According to DFT-PBEsol, neutral interstitial O (O_i) in CrPt3 (I4/mmm) (32-atom cell, Cr-rich) has an E_f of 1.3 eV.
Measurements on YPd5Al2 (I4/mmm) find a = 4.121, c = 14.822 Å (tetragonal ZrNi2Al5-type, powder, X-ray diffraction). At the DFT-r2SCAN level, YPd5Al2 (I4/mmm) shows a lattice parameter a of 4.110 angstrom, a length of lattice vector c of 14.87 angstrom, a crystallographic density Dx of 8.922 g/cm³, an avg. NN distance rNN of 2.642 angstrom and a shortest interatomic distance of 2.554 angstrom.